DFT results

When SrGeO3 (C2/c) at ambient pressure is measured, the volume is 15.91 Å³/atom (293 K, diffraction).
Q: What does DFT (PBE) give for SrGeO<sub>3</sub> (strontium metagermanate) (R32) (under 10 GPa)?
A: The volume per atom is 12 A^3/atom.

Task: estimate the r2SCAN meta-GGA result for SnGeSi (Imm2) (+3% uniaxial strain along [100], other dimensions held).
Answer: avg. NN distance r<sub>NN</sub> 2.528 Å, minimum first-shell distance around Ge 2.477 Å and distance from Ge to its farthest first-shell neighbor 2.625 Å

Task: estimate the SevenNet-0 (machine-learned potential) result for GaAlB2N4 (Cm).
Answer: E<sub>form</sub> -0.8 eV/atom

Task: estimate the DFT-LDA result for AuCu3-type ScGa<sub>3</sub> (remark: without LO-TO splitting).
Answer: highest phonon wavenumber at q = 0 (without LO–TO splitting) 262 cm-1

Experimentally, AgInO2 (R-3m) has an optical gap of 2.1 eV (from a Tauc plot, at an unstated temperature, by diffuse reflectance, on a powder).
Task: estimate the GW (G₀W₀@PBE) result for 2H delafossite silver indium oxide (-3% (0001) biaxial strain).
Answer: calculated E<sub>g</sub> 1.3 eV

Task: estimate the WC result for GaBP2 (P3m1) (remark: doubtful: the gap is so narrow that the bands may be inverted).
Answer: hole eff. mass (directional harmonic avg.) 0.319 m_0

Q: What does r2SCAN meta-GGA give for ScYO3 (Cm) (remark: without LO-TO splitting)?
A: The highest phonon wavenumber at q = 0 (without LO–TO splitting) is 667 cm-1.

Task: estimate the GFN1-xTB (tight binding) result for Mo<sub>3</sub>WSe<sub>8</sub> (Pmm2) (remark: doubtful).
Answer: conduction-band effective mass 1.11 m_0

Q: What does SevenNet-l3i5 (machine-learned potential) give for Zr5AuSn3 (P63/mcm)?
A: The Voigt–Reuss–Hill shear modulus is 42.43 GPa, the VRH Young's modulus is 112.1 GPa, the elastic stiffness coefficient c<sub>11</sub> is 172.9 GPa, the elastic stiffness coefficient c<sub>12</sub> is 79.27 GPa, the elastic stiffness coefficient c<sub>13</sub> is 67.36 GPa and the elastic stiffness coefficient c<sub>33</sub> is 164.7 GPa.

Task: estimate the DFT (PBEsol) result for ZrMoN<sub>2</sub> (P-6m2) (under 2.5 GPa).
Answer: unit-cell parameter a 2.969 Å, lattice parameter c 5.553 Å, mass density 8.430 g/cm^3, avg. NN distance r<sub>NN</sub> 2.171 Å, minimum first-shell distance around Mo 2.135 Å and distance from Mo to its farthest first-shell neighbor 2.135 Å

Experimentally, Be (P63/mmc) at ambient pressure has a volume of 8.11 Å³/atom (diffraction).
Q: What does DFT (PBEsol) give for Be (beryllium) (P6<sub>3</sub>/mmc) (under 12 GPa)?
A: The volume per atom is 7 A^3/atom.

Task: estimate the DFT (PBE) result for CoNi<sub>2</sub>Cu<sub>2</sub> (R3m) (+0.5% (0001) biaxial strain).
Answer: unit-cell parameter a 2.520 Å, lattice parameter c 30.98 Å, mass density 8.869 g/cm^3, avg. NN distance r<sub>NN</sub> 2.491 Å, minimum first-shell distance around Ni 2.456 Å and distance from Ni to its farthest first-shell neighbor 2.533 Å

Task: estimate the DFT (PBEsol) result for Zr3Al3C5 (P63/mmc) (at 6 GPa).
Answer: volume per atom 12 A^3/atom

Q: What does DFT (PBEsol) give for Ba2ZrTiO6 (P4/mmm) (-1% uniaxial strain along [001])?
A: The E(ε) − E(0) is 1.313 meV/atom and the uniaxial stress (tension positive) is -2.919 GPa.

Q: What does DFT (PBEsol) give for TaNb<sub>5</sub>N<sub>6</sub> (Imm2) (-1% [001] uniaxial strain)?
A: The mean density of states in a window of roughly ±0.4 eV centred on E<sub>F</sub> is 0.145 states/eV per atom, the E(ε) − E(0) is 1.765 meV/atom and the uniaxial stress (tension positive) is -5.175 GPa.

Measurements on BaSnO3 (Pm-3m) find a bulk modulus of 146 GPa (cubic, ceramic).
Q: What does rigid-ion Morse (force field) give for perovskite barium metastannate (relaxed from P4mm)?
A: The bulk modulus is 154 GPa.